DFT-r2SCAN gives the (10-10) Mg5Bi surface [R32] (d_slab = 8.0 Å) a D(E) averaged from about 0.2 eV below to about 0.2 eV above EF of 0.404 states/eV per atom. DFT-PBEsol predicts that the (10-10) WTi2O6 surface [P-31m] (d_slab = 12.9 Å) (remark: doubtful: the cell isn't fully relaxed) has a vacuum work function of 3.27 eV. vdW-DF3-opt1 gives a neutral Ba vacancy defect (Vac_Ba) (12-fold site) in Ba6RhSb2 [P31m] (relative to the pure elements, supercell of 27 atoms) (remark: doubtful: it includes the strain energy of another functional's geometry) a ΔEf of 0.64 eV. DFT-r2SCAN predicts that the neutral O self-interstitial (O_i) in Ba3Rh2BiO9 [P-3m1] (relative to the pure elements, supercell of 30 atoms) has a ΔEf of 1.08 eV. DFT-HSE06 gives a freestanding sheet of cobalt(II) fluorosulfate [P-3] (2L) a calculated band gap Eg of 4.93 eV. DFT-PBEsol predicts that the (010) surface of HgZn3STe3 [Amm2] (12.7 Å film) has an E_vac − E_CBM of 4.87 eV. DFT-PBEsol gives the (110) surface of La3Ag2Zn [P4/mmm] (10.6 Å film) a vacuum work function of 2.87 eV. DFT-r2SCAN predicts that KIBr2 [R-3m] has a calculated widest band gap in the vicinity of the Fermi level of 2.063 eV and a calculated gap between the highest occupied and lowest unoccupied levels of 2.063 eV. DFT-r2SCAN gives Rb2Co2NiS4 [Fmmm] a max. atomic spin moment ms of 1.019 μ_B. DFT-HSE06 predicts that a Hf atom occupying a Sc lattice site (Hf_Sc) in scandium vanadate [C2/c] (1 in every 4 substituted) has a calculated widest band gap in the vicinity of the Fermi level of 2.139 eV, a calculated gap between the highest occupied and lowest unoccupied levels of 0.663 eV, a net μ_spin per cell of 1 μ_B and a max. atomic spin moment ms of 0.680 μ_B. Experiment gives undoped ScVO4 (I41/amd) an optical gap of 3.49 eV (77 K, lowest band of the luminescence excitation spectrum). DFT-r2SCAN predicts that an In atom occupying an Ag lattice site (In_Ag) in AgCuAl3 [P-3m1] (1 in every 8 substituted) has a D(E) averaged from about 0.4 eV below to about 0.4 eV above EF of 0.294 states/eV per atom. PBEsol+SOC predicts that the (100) NpOS surface [P4/nmm] (d_slab = 9.4 Å) (remark: doubtful: the cells may be in different spin or electronic states, so their differences needn't come from the stated change) has a surface energy γ of 1.00 J m-2. DFT-PBEsol predicts that a neutral N vacancy defect (Vac_N) in HfZrN2O [I4mm] (relative to the pure elements, supercell of 25 atoms) has a ΔEf of 3.97 eV. DFT-r2SCAN gives Ca2PdZn7 [P-4m2] (remark: doubtful) a D(E) averaged from about 0.4 eV below to about 0.4 eV above EF of 0.372 states/eV per atom. DFT-PBEsol predicts that a neutral W vacancy defect (Vac_W) (next to 6 Mo and 2 Nb) in NbW6Mo5 [Immm] (supercell size: 24 atoms) has a D(E) averaged from about 0.4 eV below to about 0.4 eV above EF of 0.586 states/eV per atom. DFT-HSE06 gives Ga6P5Sb [P3m1] a calculated widest band gap in the vicinity of the Fermi level of 0.240 eV and a calculated gap between the highest occupied and lowest unoccupied levels of 0.240 eV. MS-B86bl gives a C atom occupying a Se lattice site (C_Se) (next to 1 Ti and 2 Zr) in ordered Zr0.5Ti0.5Se2 [P2/m] (1 in every 16 substituted) (remark: doubtful: it includes the strain energy of another functional's geometry) a substitution energy E_sub of 4.01 eV. DFT (LDA) gives a neutral In vacancy (site 5 of 5) in In12GaSn3 [P4/mmm] (32-atom cell) a D(E) averaged from about 0.4 eV below to about 0.4 eV above EF of 0.498 states/eV per atom. DFT-r2SCAN predicts that La4NiPt3Sn2 [Cm] has a formation enthalpy of -1.04 eV/atom. DFT-PBEsol predicts that TaVN [P3m1] has a D(E) averaged from about 0.2 eV below to about 0.2 eV above EF of 0.459 states/eV per atom, a Fermi-surface average of vF of 4.780 10⁵ m/s, a G_Hill of 139.6 GPa, a Young's modulus (Voigt–Reuss–Hill average) of 356.6 GPa, a single-crystal elastic constant C11 of 488.2 GPa and a single-crystal elastic constant C12 of 127.6 GPa. DFT-HSE06 gives the (100) orthorhombic perovskite calcium hafnium sulfide surface (d_slab = 3.5 Å) a surface energy γ of 0.97 J m-2. r2SCAN-L gives a Pt atom occupying a Pd lattice site (Pt_Pd) in Ti6PdIn [Pm-3] (1 in every 4 substituted) (remark: doubtful: it includes the strain energy of another functional's geometry) a substitution energy E_sub of -1.27 eV. r2SCAN+SOC predicts that the (11-20) Pt2Ag surface [P-3m1] (d_slab = 12.4 Å) (remark: doubtful: it includes the strain energy of another functional's geometry) has a surface energy γ of 1.79 J m-2. rSCAN gives a neutral Br vacancy (next to 1 Sc) in KNa2ScBr6 [R3] (40-atom cell, from the pure elements) (remark: doubtful: it includes the strain energy of another functional's geometry) a ΔEf of 3.88 eV.